Simulation summary

When vacancy-ordered double perovskite Cs2TeBr6 (Fm-3m) is calculated with HSEsol, the formation energy is -1.18 eV/atom.
When huntite-type gadolinium ferroborate is calculated with r²SCANh, the isotropic shear modulus is 60.4 GPa, the isotropic Young's modulus is 164 GPa, the isotropic Poisson's ratio is 0.354, the elastic constant C11 is 346 GPa, the elastic constant C12 is 196 GPa and the elastic constant C13 is 114 GPa.
When Cu12S13Sb4 (I-43m, cubic) is calculated with r2SCAN, the lattice constant a is 10.313 Å. As measured, Cu12S13Sb4 (I-43m) has a = 10.327 Å (tetrahedrite, 298 K, X-ray diffraction).
We ran PBE0 on neodymium sesquitelluride (Pnma, orthorhombic) and found that its lattice constant a is 12.298 Å, its lattice constant b is 4.419 Å and its lattice constant c is 12.032 Å. In experiments on it, a = 12.186, b = 4.387, c = 11.869 Å (153 K, diffraction, on the paper's own axes).
When AsCV2 MAX phase is calculated with BLYP, the longitudinal speed of sound is 7.03 km/s, the transverse speed of sound is 4.00 km/s and the Debye temperature is 569 K. In experiments on it, the Debye temperature is 444 K (211 MAX phase, calorimetric).
We ran HSE06 on schreibersite (triiron phosphide) and found that its formation energy is -0.26 eV/atom. Measurements on it find a formation enthalpy of -0.425 eV/atom (298 K).
We ran vdW-DF3-opt2 on α-aluminum oxide hydroxide and found that its bulk modulus is 156 GPa. Experiment gives AlO(OH) (Pnma) a bulk modulus of 145.3 GPa (ultrasonics by Haussühl).
We ran HSE06+D3 on chalcopyrite cadmium tin diarsenide (I-42d, tetragonal) and found that its calculated least direct gap is 0.42 eV. When CdSnAs2 (I-42d) is measured, the band gap is 0.26 eV (chalcopyrite, 0 K).
When tetragonal zircon BiVO4 (I41/amd) is calculated with r²SCAN+D4, the isotropic shear modulus is 37.9 GPa, the isotropic Young's modulus is 104 GPa, the isotropic Poisson's ratio is 0.365, the elastic constant C11 is 214 GPa, the elastic constant C12 is 47.2 GPa and the elastic constant C13 is 92.4 GPa.
We ran HSE06+D3 on gadolinium monosilicide (Pnma, orthorhombic) and found that its volume is 21.1 Å³/atom. Experimentally, it has a volume of 22.12 Å³/atom (diffraction).
We ran HSEsol on CsTmCdTe3 (Cmcm) and found that its formation energy is -1.24 eV/atom.
When yttrium tetraboride (P4/mbm, tetragonal) is calculated with RPBE, the volume is 10.3 Å³/atom. Experiment gives it a volume of 10.16 Å³/atom (diffraction).
We ran BLYP on half-Heusler BiErPd and found that its formation energy is -0.93 eV/atom.
We ran AM05 on CeSn3 (Pm-3m, cubic) and found that its bulk modulus is 70 GPa. In experiments on CeSn3 (Pm-3m), the bulk modulus is 54 GPa.
We ran SCAN on melilite-type CdGe2OS6Sr2 and found that its lattice constant a is 9.626 Å and its lattice constant c is 6.215 Å. Measurements on it find a = 9.608 Å (tetragonal).
When Heusler CuRh2Sn (Fm-3m, cubic) is calculated with vdW-DF3-opt2, the lattice constant a is 6.171 Å. As measured, CuRh2Sn (Fm-3m) has a = 6.146 Å (L21 Heusler, powder, 298 K).